GGA-PBEsol predicts that Ga7P6Sb (R3m) (remark: without LO-TO splitting) has a highest-frequency Γ mode without LO–TO splitting of 372 cm-1.
AM05 gives zincblende beryllium sulphide an average volume per atom of 14.3 A^3/atom.
optB88-vdW predicts that 1T-SiTe2 (P-3m1) (-2% uniaxial strain along [11-20]) (remark: without LO-TO splitting) has a highest-frequency Γ mode without LO–TO splitting of 286 cm-1.
PBEsol+D3(BJ)-ATM gives RbK₂P (Fm-3m) a hole effective mass (harmonic mean over directions) of 0.973 m_0, a GH of 12.12 GPa, a modulus of elasticity (Hill average) of 30.37 GPa, an elastic modulus C11 of 28.39 GPa and an elastic modulus C12 of 16.46 GPa.
In the lab, CaMoO4 (tetragonal scheelite, I41/a) shows a band gap of 4.5 eV (single crystal, optical absorption). vdW-DF3-opt2 gives CaMoO4 (P4/nbm) a theoretical band-gap energy of 2.84 eV.
HSE gives Ag₄InGaO₈ (I-4) (remark: doubtful: the cell and its end members may not have kept one structure) a ΔE_mix vs. I41/a Ag₂InO₄ and I41/a Ag₂GaO₄ of 9.816 meV atom⁻¹.
PET-MAD-S 1.6+D3(BJ) (machine-learned potential) gives K₂MgH₃F (Immm) (at 3 GPa) an average volume per atom of 13.8 A^3/atom.
CHGNet 0.3.0 (machine-learned potential) predicts that NiCuN (P4/nmm) (at 12 GPa) has an average volume per atom of 9.0 A^3/atom.
PET-OMat-S (machine-learned potential) predicts that InB₂AlP₄ (Pm) has a shear sound speed (polycrystalline) of 3.998 km s⁻¹ and a Debye temperature from elastic constants of 511.9 K.
PET-OMat-S (machine-learned potential) gives La₂PTe (P4/mmm) (remark: without LO-TO splitting) a highest-frequency Γ mode without LO–TO splitting of 190 cm-1.
rSCAN predicts that Cu2Al2S2TeSe (P1) (remark: doubtful: it includes the strain energy of another functional's geometry) has a formation energy from the elements of -0.77 eV/atom.
GGA-PBEsol predicts that ordered Sc₀.₇₅Al₀.₂₅N (Pm-3m) (at 6 GPa) (remark: without LO-TO splitting) has a highest-frequency Γ mode without LO–TO splitting of 578 cm-1.
MACE-MPA-0 (machine-learned potential) predicts that YLiSSe (Cmm2) has a GH of 28.82 GPa, a modulus of elasticity (Hill average) of 73.57 GPa, a ν_VRH of 0.276, a longitudinal acoustic velocity (polycrystalline average) of 4.993 km s⁻¹, a shear sound speed (polycrystalline) of 2.777 km s⁻¹ and a Debye temperature from elastic constants of 323.9 K.
OFR2 gives Ca₂NiAuN (P4/mmm) an average volume per atom of 17.6 A^3/atom.
MS2 predicts that NiAg₂Sn₂ (P-6m2) (remark: doubtful: it includes the strain energy of another functional's geometry) has a formation energy from the elements of -0.10 eV/atom.
r²SCAN gives RhCu₂In (P4/mmm) an average volume per atom of 14.2 A^3/atom.
In experiments on ZnCO3 (R-3c), the bulk modulus is 124 GPa (compression equation of state). GGA-PBEsol predicts that smithsonite (zinc carbonate) has a bulk elastic modulus of 131 GPa.
HISS predicts that Pd₃Au (I4/mmm) (remark: doubtful: it relaxed to a cell whose proportions differ from the given one's by over 8%) has a theoretical band-gap energy of 0.00 eV.
GGA-PBEsol predicts that Mn4Zn3GaPb4 (Amm2) (remark: not the ground state) has a lowest ω_opt(Γ) (< 0 if imaginary) of 45.23 cm-1.
MACE-MPA-0 (machine-learned potential) gives BaHgIn₃ (I-4m2) a bulk elastic modulus of 32 GPa.
WC gives Ta₃Ru (Pm-3n) a DOS within ~0.2 eV of EF of 0.646 states/eV per atom.
optB86b-vdW gives eta-Mn3N2 (I4/mmm) (-2.4% uniaxial strain along [001]) a net magnetic moment μ of 0.00 μ_B/atom.
HISS gives InGa₃AlSb₅ (R3m) (-1% biaxial strain in the (0001) plane) a theoretical Eg (direct) of 0.934 eV, a strain energy per atom of 2.418 meV atom⁻¹ and a ⟨σ∥⟩ (tension positive) of -1.334 GPa.
SevenNet-0+D3(BJ) (machine-learned potential) gives ordered SnS₁.₅Te₀.₅ (P-3m1) (+0.5% biaxial strain in the (0001) plane) an average volume per atom of 23.9 A^3/atom.
HSE gives InAl₄As₂Sb₃ (Cm) (-1% uniaxial strain along [010]) an average volume per atom of 27.4 A^3/atom.
DD-PBE0+SOC predicts that Cs₂MgCl₄ (I4/mmm) has a theoretical band-gap energy of 8.10 eV.
SevenNet-0 (machine-learned potential) gives PbGeTeO₆ (P312) a formation energy from the elements of -1.37 eV/atom.
WC predicts that Nb₃VZn₂C₂ (P3m1) has a DOS within ~0.2 eV of EF of 0.469 states/eV per atom.
MACE-MPA-0 (machine-learned potential) predicts that ordered Cd₀.₅Hg₀.₅O (I-42d) has a formation energy from the elements of -0.72 eV/atom.
PET-OMat-S (machine-learned potential) predicts that PdSn (P6₃/mmc) has a lowest ω_opt(Γ) (< 0 if imaginary) of 103.7 cm-1.
GGA-PBEsol predicts that PdPt₃ (I4/mmm) (on the lattice of PdCu3) has a theoretical band-gap energy of 0.00 eV.
DFT-LDA predicts that AlP (aluminium phosphide) (P4₂/mnm) has an average volume per atom of 21.0 A^3/atom.